First-principles data

1. hexagonal barium germanate (No. 194), element: Ba: harmonic phonons in HSE06 (as a correction to r2SCAN's) lowest optical phonon at Γ (negative if imaginary) by HSE06 -43 cm⁻¹, highest phonon at Γ without the LO shift by HSE06 693 cm⁻¹, lowest phonon among the waves that double the cell (negative if imaginary) by HSE06 -45 cm⁻¹, most imaginary phonon (negative, or 0 if there is none) by HSE06 -45 cm⁻¹, top of the phonon spectrum by HSE06 693 cm⁻¹
2. tetragonal Ti2SnO6 (No. 136), element: Ti: harmonic phonons in HSE06 (as a correction to r2SCAN's) lowest optical phonon at Γ (negative if imaginary) by HSE06 -65 cm⁻¹, highest phonon at Γ without the LO shift by HSE06 810 cm⁻¹, lowest phonon among the waves that double the cell (negative if imaginary) by HSE06 -68 cm⁻¹, most imaginary phonon (negative, or 0 if there is none) by HSE06 -68 cm⁻¹, top of the phonon spectrum by HSE06 814 cm⁻¹
3. scheelite scandium vanadate, element: O: harmonic phonons in HSE06 (as a correction to r2SCAN's) lowest optical phonon at Γ (negative if imaginary) by HSE06 183 cm⁻¹, highest phonon at Γ without the LO shift by HSE06 868 cm⁻¹, lowest phonon among the waves that double the cell (negative if imaginary) by HSE06 86 cm⁻¹, most imaginary phonon (negative, or 0 if there is none) by HSE06 0 cm⁻¹, top of the phonon spectrum by HSE06 938 cm⁻¹, mean phonon frequency by HSE06 407 cm⁻¹ [observed: highest zone-centre phonon = 826.1 cm⁻¹ (powder, Raman)]
4. monoclinic Ca2GeVO6 (No. 14), element: Ge: harmonic phonons in HSE06 (with PBEsol+U's Born charges) lowest optical phonon at Γ (negative if imaginary) by HSE06 124 cm⁻¹, highest phonon at Γ without the LO shift by HSE06 830 cm⁻¹, lowest phonon among the waves that double the cell (negative if imaginary) by HSE06 91 cm⁻¹, most imaginary phonon (negative, or 0 if there is none) by HSE06 0 cm⁻¹, top of the phonon spectrum by HSE06 830 cm⁻¹, mean phonon frequency by HSE06 362 cm⁻¹